Computed values

crystal & space group & system & functional & remark & result & measured \\
\hline
Hf$_3$Ti$_2$In & Cmmm, orthorhombic & - & PET-MAD-S 1.6 (machine-learned potential) & - & G$_{VRH}$ 46.45 GPa; VRH-averaged elastic modulus E 120.5 GPa; ν$_H$ 0.297; longitudinal acoustic velocity (polycrystalline average) 3.981 km/s; transverse wave speed c$_T$ in a polycrystalline solid 2.137 km/s; Debye temperature derived from elastic moduli 260.4 K & - \\
CaCu$_2$P$_2$ & P-3m1, trigonal & - & r2SCAN & - & bulk resistivity at room temperature 24.3 μΩ-cm & - \\
α-Ga2O3 & R-3c & - & LDA & - & volume 9.7 Å3/atom & Ga2O3 (C2/m): volume 10.44 Å³/atom (273 K, diffraction) \\
ordered Mg$_{1.75}$Zn$_{0.25}$Sn & P-43m, cubic & - & PBEsol+D3(BJ) & - & volume 24.1 Å3/atom & - \\
CdPb$_5$S$_2$Se$_4$ & P1, triclinic & - & PBEsol & - & formation energy per atom -0.52 eV/atom & - \\
YAl2GaN4 & Pmm2 & - & r2SCAN & - & volume 12.3 Å3/atom & - \\
Zr5WC3 & P3m1 & - & PBEsol & - & volume 15.9 Å3/atom & - \\
HfRuCuSi$_2$ & I-4m2, tetragonal & - & HISS & without LO-TO splitting & highest Γ-point phonon frequency 541 1/cm & - \\
YGe2 & I4/mmm & - & HSE03 & - & theoretical E$_{gap}$ 0.00 eV & YGe2 (Cc (tetragonal), I41/amd): band gap 0 eV (a metal, no gap) \\
Sn2Si3 & R-3m & - & HSE06 & doubtful: it includes the strain energy of another functional's geometry & formation energy per atom 0.15 eV/atom & - \\
V$_2$MoCr & F-43m, cubic & - & PET-OMat-S (machine-learned potential) & without LO-TO splitting & highest Γ-point phonon frequency 300 1/cm & - \\
Ti3VAl2N2 & P3m1 & - & HISS+SOC & - & theoretical E$_{gap}$ 0.00 eV & - \\
Mg4Zn4S5Se3 & P3m1 & - & HSE06 & - & theoretical E$_{gap}$ 2.81 eV & - \\
Pt$_2$AgAu$_5$ & I4/mmm, tetragonal & -1% uniaxial strain along [110] & PBEsol & without LO-TO splitting & highest Γ-point phonon frequency 179 1/cm & - \\
magnesium orthostannate & Pbam, orthorhombic & - & r2SCAN & - & ρ 4.948 g/cm3; mean NN distance 2.029 angstrom; unit-cell parameter a 5.148 angstrom; cell parameter along the b axis 9.828 angstrom; c-axis length 3.069 angstrom; average of the 6 shortest interatomic distances from the Mg site 2.141 angstrom & Mg2SnO4 (spinel, Fd-3m): density 4.864 g/cm³ (X-ray density) \\
Cu$_3$AsS$_4$ & P-43m, cubic & -1% uniaxial strain along [110] & r2SCAN & without LO-TO splitting & highest Γ-point phonon frequency 327 1/cm & - \\
LaCo$_2$SnSi & I4mm, tetragonal & on the lattice of LaCo2SiGe & mBEEF & - & N(E) within ~0.2 eV of E$_F$ 0.460 states/eV per atom & - \\
In2Al2PAs3 & P-4m2 & +1% biaxial strain in the (110) plane & r2SCAN & without LO-TO splitting & highest Γ-point phonon frequency 373 1/cm & - \\
Cu2CdSiSe4 & Pmn21 & - & SevenNet-l3i5 (machine-learned potential) & - & minimum optical phonon frequency ω$_{min}$ at the Γ point (imaginary modes negative) 39.87 1/cm & - \\
bismuth selenide & C2/m, monoclinic & - & r²SCAN+D3(BJ) & - & volume 29.0 Å3/atom & Bi2Se3 (R-3m): volume 28.38 Å³/atom (diffraction) \\
SrMoO4 & P21/m & - & PBE0 & - & theoretical E$_{gap}$ 6.29 eV & - \\
ordered Hf$_{1.5}$Zr$_{0.5}$Pd & P4mm, tetragonal & - & PBEsol & - & bulk resistivity at room temperature 18.4 μΩ-cm & - \\
Ti$_4$Pt$_4$In$_2$BiSb & I-4, tetragonal & - & PBEsol & doubtful & average high-frequency dielectric constant 22.09; n$_∞$ (orientational average) 4.700 & - \\
hexagonal Pd2Ge & P-62m & -3% biaxial strain in the (0001) plane, other dimensions held & PET-OMat-S (machine-learned potential) & - & energy relative to the unstrained structure 30.64 meV atom⁻¹; average in-plane stress (tensile positive) -11.79 GPa & - \\
Ti2TaVGe2 & P-4m2 & - & PBEsol & - & minimum optical phonon frequency ω$_{min}$ at the Γ point (imaginary modes negative) 111.8 1/cm & - \\
anatase-type tin dioxide & - & - & rigid-ion Morse (force field) & - & highest Γ-point phonon frequency of the simulation cell 834.9 1/cm & - \\
ordered Mo$_{0.25}$W$_{0.75}$SSe & P1, triclinic & - & r²SCAN+D3(BJ) & - & highest Γ-point phonon frequency of the simulation cell 427.2 1/cm; enthalpy of mixing ΔH$_{mix}$ from the Cm end members MoSSe and WSSe -1.771 meV atom⁻¹ & - \\
ordered Hf$_{0.5}$Zr$_{1.5}$P & I4mm, tetragonal & - & r2SCAN & - & N(E) within ~0.2 eV of E$_F$ 0.531 states/eV per atom & - \\
GaAl$_2$N$_3$ & P3m1, trigonal & - & HSE06 & - & theoretical E$_{gap}$ 4.27 eV & GaAl2N3 (alloy, P63mc): band gap 4.87 eV (film, optical transmittance and reflectance) \\
Y$_2$PtN$_2$ & I4/mmm, tetragonal & - & AM05 & - & N(E) within ~0.2 eV of E$_F$ 0.142 states/eV per atom & - \\
NaPbSeI & R3m & - & PBE0 & - & theoretical minimum direct band gap 3.414 eV & - \\
Nb2MoRu & Fm-3m & - & PET-OMAD-S (machine-learned potential) & without LO-TO splitting & highest Γ-point phonon frequency 229 1/cm & - \\